DFT results

Calculations on Ca$_{16}$NiSi$_{7}$O$_{32}$ in P1 with DFT-r2SCAN yield a V/N of 12.3 Å^3/atom.

With DFT-r2SCAN, we obtain for NaV3O8 in P21/m a V/N of 12.4 Å^3/atom.

With r²SCANh, we obtain for Bi$_{7}$ScGe$_{6}$O$_{24}$ in R3 a V/N of 15.0 Å^3/atom.

With r²SCAN+U+rVV10, we obtain for MnTaOF5·4H2O in P21 a V/N of 9.9 Å^3/atom.

Calculations on ilmenite-type NaNbO$_{3}$ in R-3 (non-spin-polarized) with r²SCAN+rVV10 yield a V/N of 12.6 Å^3/atom. In experiments on NaNbO3 (R-3), the volume is 12.83 Å³/atom (diffraction).

With DFT-r2SCAN, we obtain for Ga$_{3}$O$_{3}$(AsO$_{4}$) in R3m a V/N of 11.6 Å^3/atom.

With DFT-HSE06, we obtain for In$_{11}$VMo$_{12}$O$_{48}$ in Cmmm a V/N of 11.8 Å^3/atom.

Calculations on Ba$_{24}$Hf$_{5}$ReO$_{36}$ in P-3 with DFT-r2SCAN yield a V/N of 18.2 Å^3/atom.

With DFT-r2SCAN, we obtain for TiIr$_{2}$ in Cmmm a V/N of 14.5 Å^3/atom.

With DFT-r2SCAN, we obtain for ZrTi$_{6}$Sn$_{4}$ in R-3m a V/N of 19.5 Å^3/atom.

Calculations on Cu$_{4}$Si in I4/m with DFT-r2SCAN yield a V/N of 11.6 Å^3/atom.

Calculations on half-Heusler HfIrSb in F-43m with DFT-r2SCAN yield a V/N of 20.8 Å^3/atom.

With r²SCAN+rVV10, we obtain for Na$_{2}$Th$_{3}$Te$_{6}$ in C2/m a V/N of 34.4 Å^3/atom.

With DFT-PBEsol, we obtain for Ni$_{6}$PtSb in Fm-3m a V/N of 12.0 Å^3/atom.

Calculations on SrAl$_{4}$ in I4/mmm with r²SCAN+rVV10 yield a V/N of 22.1 Å^3/atom.

Calculations on trirutile-type Bi$_{2}$MgO$_{6}$ with DFT-r2SCAN yield a V/N of 12.7 Å^3/atom.